Computed values

Mo4GaTe4Se4 [No. 216], (001) plane strained biaxially by +0.75% by r2SCAN → net moment 0.08 μB per atom
TiCo [No. 221], [111] axis strained by -3.6%, remaining dimensions unchanged by vdW-DF (remark: doubtful) → net moment 0.34 μB per atom
CSe2 [No. 136] by r2SCAN+D4 → volume 31.1 Å³ per atom
chalcopyrite ZnSiAs2 [I-42d], +1.2% uniaxial strain along [001] by HSE06 → calculated band gap 1.91 eV [measured: unstrained ZnSiAs2 (I-42d): band gap = 1.74 eV (experimental pseudodirect gap quoted from Landolt-Börnstein)]
Sn4Si9C [No. 8], [001] axis strained by +1.6%, remaining dimensions unchanged by r2SCAN → energy relative to the unstrained cell 2.860 meV/atom, uniaxial stress, positive in tension 2.647 GPa
SrPdP [No. 194] by HSE06 → calculated band gap 0.00 eV
Ca2CrP3 [No. 2], (001) plane strained biaxially by -3% by AM05 → density of states within about 0.4 eV of the Fermi level 0.463 states/eV per atom
In7Te10 [No. 155], at 1.5 GPa by r2SCAN → hole mass (harmonic mean over directions) 2.072 m_e